DFT results

Formula & Space group & Case & Theory & Remark & Result & experimental value \\
\hline
cubic Mn$_2$FeGa & - & -2% biaxial strain in the (001) plane & DFT (LDA) & doubtful & density of states within about 0.2 eV of the Fermi level 1.014 states/eV per atom; mean Fermi velocity 1.286 10⁵ m/s; spin polarisation near the Fermi level 83.97 %; largest spin moment on one atom 2.559 μB & - \\
Cs2PtCl6 (cesium chloroplatinate) & Fm-3m & - & DFT-HSE06 & - & density 3.875 g/cm³; mean distance to the nearest neighbour 2.634 Å; lattice constant a 10.49 Å; mean distance from the Cl site to its first shell of neighbours 2.323 Å & density 4.197 g/cm³, a = 10.19 Å (cubic, powder X-ray diffraction) \\
orthorhombic Zn$_3$S$_2$Te & Imm2 & - & DFT-PBEsol & - & hole mass (harmonic mean over directions) 0.484 m_e; shear modulus (Hill average) 30.44 GPa; Young's modulus (Hill average) 79.27 GPa; Poisson's ratio (Hill average) 0.302; longitudinal speed of sound in a polycrystal 4.672 km/s & - \\
cubic InNbCu$_4$ & F$\bar{4}$3m & - & vdW-DF2 & - & calculated band gap 0.00 eV & - \\
orthorhombic Cu$_2$Al & Cmmm & - & PET-OMAD-S (machine-learned potential) & without LO-TO splitting & highest zone-center phonon 315 cm-1 & - \\
TaTiGe2 & P2/m & - & DFT-PBEsol & - & calculated band gap 0.00 eV & - \\
tetragonal Co$_2$RuAl$_3$ & P4/mmm & - & DFT-PBEsol & - & formation energy -0.62 eV/atom & - \\
CuInSiS4 & I-4 & - & optB88-vdW & - & electron effective mass 0.25 m_e & - \\
rhombohedral Sc$_2$Rh$_3$Ge & R$\bar{3}$m & - & DFT-PBEsol & - & resistivity times mean free path, ρλ (in the basal plane) 20.04 10⁻¹⁶ Ω m²; resistivity times mean free path, ρλ (along c) 5.918 10⁻¹⁶ Ω m²; Poisson's ratio (Hill average) 0.323; longitudinal speed of sound in a polycrystal 5.701 km/s; transverse speed of sound in a polycrystal 2.917 km/s; elastic Debye temperature 387.1 K & - \\
rhombohedral Cd$_2$RuZn$_3$ & R$\bar{3}$m & - & DFT-HSE06 & - & density of states within about 0.4 eV of the Fermi level 0.306 states/eV per atom; highest zone-centre vibration of the computed cell 288.2 cm⁻¹ & - \\
Sc2InN3 & C2/m & - & DFT-r2SCAN & - & volume 11.8 Å³/atom & - \\
orthorhombic LaZnAl & Imm2 & - & optB88-vdW & - & calculated band gap 0.00 eV & - \\
orthorhombic CsRbCaBrI$_3$ & Imm2 & - & DFT-r2SCAN & - & density 3.619 g/cm³; mean distance to the nearest neighbour 3.211 Å; lattice constant a 5.662 Å; lattice constant b 6.098 Å; lattice constant c 19.11 Å; mean distance from the Br site to its 2 nearest neighbours 2.831 Å & - \\
tetragonal MnIn$_2$ & P4/mmm & - & DFT-r2SCAN & - & formation energy -0.04 eV/atom & - \\
trigonal BaRhO$_6$I & P312 & - & DFT-HSE06 & - & calculated smallest direct gap 3.545 eV & - \\
orthorhombic Mg$_2$PdO$_4$ & Cmmm & - & SevenNet-l3i5 (machine-learned potential) & - & shear modulus (Hill average) 53.13 GPa; Young's modulus (Hill average) 134.7 GPa; Poisson's ratio (Hill average) 0.268; longitudinal speed of sound in a polycrystal 6.035 km/s; transverse speed of sound in a polycrystal 3.398 km/s; elastic Debye temperature 501.7 K & - \\
orthorhombic indium orthotantalate (InTaO$_4$) & Cmmm & +3% biaxial strain in the (001) plane & DFT-HSE06 & - & calculated smallest direct gap 3.912 eV; energy relative to the unstrained cell 21.50 meV/atom; mean in-plane stress, positive in tension 9.263 GPa & - \\
MgAu2Ga & P4/mmm & - & DFT-PBEsol & without LO-TO splitting & highest zone-center phonon 237 cm-1 & - \\
TiRuGa & P-62m & - & PET-OMat-S (machine-learned potential) & without LO-TO splitting & highest zone-center phonon 303 cm-1 & - \\
cubic Lu$_3$AlN & Pm$\bar{3}$m & - & DFT (LDA) & - & calculated band gap 0.00 eV & - \\
Ge5Sb3 & Pm-3m & - & AM05 & - & volume 22.6 Å³/atom & - \\
tetragonal Ga$_4$AsPSb$_2$ & I$\bar{4}$ & +1.5% uniaxial strain along [100] & DFT-PBEsol & without LO-TO splitting & highest zone-center phonon 337 cm-1 & - \\
RbK2H2F & I4/mmm & - & MS1 & - & volume 23.2 Å³/atom & - \\
cubic Fr$_2$MoAuI$_6$ & Fm$\bar{3}$m & - & DFT-PBEsol & - & volume 37.8 Å³/atom & - \\
Na2LiBrI2 & Cmcm & - & DFT-r2SCAN & - & density 3.644 g/cm³; mean distance to the nearest neighbour 2.956 Å; lattice constant a 6.176 Å; lattice constant b 18.48 Å; lattice constant c 6.174 Å; mean distance from Na to its 6 nearest neighbours 3.106 Å & - \\
orthorhombic FeCo & Amm2 & - & OFR2 & - & magnetic moment 1.97 μB/atom & FeCo (phase not stated): saturation moment per atom 2.4 μB (293 K) \\
rhombohedral Cd$_4$SSe$_3$ & R3m & +2% biaxial strain in the (0001) plane & DFT-PBEsol & without LO-TO splitting & highest zone-center phonon 267 cm-1 & - \\
PdCoO$_2$ delafossite & - & -0.8% biaxial strain in the (10-10) plane & DFT-r2SCAN & - & calculated band gap 0.00 eV & unstrained PdCoO2 (R-3m): band gap 0 eV (a metal, no gap) \\
orthorhombic WMoO$_4$ & Imm2 & - & optB86b-vdW & doubtful: it includes the strain energy of another functional's geometry & formation energy -1.66 eV/atom & - \\
tetragonal K$_4$GaI$_5$ & I4 & - & DFT-r2SCAN & - & lowest optical phonon at the zone centre (negative if imaginary) 30.44 cm⁻¹; mean electronic relative permittivity 3.226; long-wavelength refractive index (mean over directions) 1.796; birefringence (extraordinary less ordinary index) 0.009 & - \\
tetragonal RbMg$_4$P$_2$Bi & P4/mmm & - & DFT-r2SCAN & doubtful & hole mass (harmonic mean over directions) 0.410 m_e & - \\
Zr6Al3CN2 & C2/m & - & optB88-vdW & doubtful: it includes the strain energy of another functional's geometry & formation energy -1.04 eV/atom & - \\